At the LDA level, a sheet of graphite (carbon) (space group P6_3/mmc, No. 194) (thickness of 3 layers) shows an electron work function of 4.6 eV. In the lab, C (monolayer graphene, P63/mmc) shows a work function of 4.52 eV (monolayer, scanning Kelvin probe force microscopy).
At the GGA-PBEsol level, a sheet of Zr4S4TeSe3 shows an average distance from each atom to its closest neighbor of 2.591 Å, a separation of the outermost nuclei along the surface normal of 3.495 Å, an a-axis length of 7.413 Å, a unit-cell edge length b of 12.82 Å, an average nearest-neighbor distance around Se (CN = 3) of 2.685 Å and an average nearest-neighbor distance around Te (CN = 3) of 2.904 Å.
According to GGA-PBE, cubic indium sesquioxide has an a-axis length of 10.30 Å. In the lab, it shows a = 10.117 Å (C-rare earth, 298 K).
According to PBE0@PBE, the beta-GaAlO3 (100) surface (17.7-Å-thick slab) has a computed Eg^dir of 5.509 eV. As measured, GaAlO3 (alloy, R-3c) has a band gap of 6.45 eV (film, XPS energy-loss onset).
According to GGA-PBE, Al_In in cubic Fe3InC (space group Pm-3m, No. 221) (Al doping level: 25%) has a N(E) within ~0.4 eV of EF of 0.938 states/eV per atom, a near-EF spin polarization of -32.51 %, a net spin magnetic moment per cell of 14.27 μ_B and a largest local magnetic moment (spin contribution) of 1.194 μ_B.
According to GGA-PBEsol, rhombohedral In3GaC6N12 (space group R3, No. 146) has a static k value of 10.
According to r²SCAN, the orthorhombic PdNiSi2 (100) surface (space group Pmn2_1, No. 31) (6.8-Å-thick slab) has an electron work function of 4.7 eV.
At the GGA-PBE level, the orthorhombic TaWN2 (100) surface (space group Imm2, No. 44) (5.8-Å-thick slab) shows a N(E) within ~0.2 eV of EF of 0.640 states/eV per atom.
According to r2SCAN+D3(BJ)-ATM, neutral V_Hg (site 3 of 6) in trigonal Hg6Se5Te (space group P3m1, No. 156) (36-site supercell) has a largest local magnetic moment (spin contribution) of 0.000 μ_B.
According to MACE-MPA-0 (machine-learned potential), orthorhombic InGaAlAsSb2 (space group C222, No. 21) (remark: doubtful: the cell and its end members may not have kept one structure) has an excess enthalpy over a mechanical mixture of F222 In2AlAsSb2 and F222 Ga2AlAsSb2 of 9.124 meV/atom.
According to GGA-PBE, monoclinic ordered W0.5Mo0.5O2 (space group Cm, No. 8) (remark: doubtful) has an electron effective mass of 0.63 m₀.
According to GGA-PBEsol, YCu (space group Pm-3m) has a N(E) within ~0.4 eV of EF of 0.704 states/eV per atom.
At the r²SCAN level, VCoSi (space group F-43m) shows a computed maximum bandgap in the neighbourhood of the Fermi energy of 0.802 eV and a computed HOMO-LUMO gap of 0.802 eV.
According to rSCAN, the rhombohedral Cu2SeBr (11-20) surface (space group R3m, No. 160) (7.7-Å-thick slab) has an electron work function of 5.5 eV.
At the GGA-PBEsol level, orthorhombic TiMoSi4 (space group F222, No. 22) shows an atomic volume of 14 Å³/atom.
At the LDA level, the orthorhombic TaNbAsP (010) surface (space group Imm2, No. 44) (5.1-Å-thick slab) (remark: doubtful: the cell's symmetry or starting geometry may have kept it from a lower structure) shows an electron work function of 4.7 eV.
At the PBE+D3 level, the monoclinic CdHgZn2S4 (010) surface (space group Cm, No. 8) (9.9-Å-thick slab) (remark: doubtful: it includes the strain energy of another functional's geometry) shows a surface energy γ of 0.5 J/m².
At the GGA-PBE level, the (110) surface of NbRu2Al (space group P4/mmm) (4.3 Å film) (remark: doubtful: it includes the strain energy of another functional's geometry) shows a surface energy γ of 2.1 J/m².
According to LDA, a sheet of Tl2O has an electron affinity χ of 4.5 eV.
At the GGA-PBEsol level, tetragonal CuAl4 (space group I4/m, No. 87) shows an atomic volume of 15 Å³/atom.
At the GGA-PBEsol level, a (110) film of CoAgAl2 (about 8 Å thick (on the ordered crystal's own axes)) shows an a-axis length of 4.037 Å, a unit-cell edge length b of 6.684 Å, an average distance from each atom to its closest neighbor of 2.490 Å and a separation of the outermost nuclei along the surface normal of 6.204 Å.
At the PBE+D3(BJ) level, the orthorhombic ordered GaP0.5Sb0.5 (100) surface (space group Pmn2_1, No. 31) (6.2-Å-thick slab) shows an electron affinity χ of 4.5 eV.
At the GGA-PBEsol level, the (111) surface of Ru2P (space group Fm-3m) (6.3 Å film) shows a N(E) within ~0.2 eV of EF of 1.427 states/eV per atom.
According to GGA-PBE, the orthorhombic ZrTiNbN3 (010) surface (space group Imm2, No. 44) (6.6-Å-thick slab) has an average distance from each atom to its closest neighbor of 2.127 Å, a z_max − z_min of the slab's atomic positions of 4.633 Å and a shortest interatomic distance of 2.021 Å.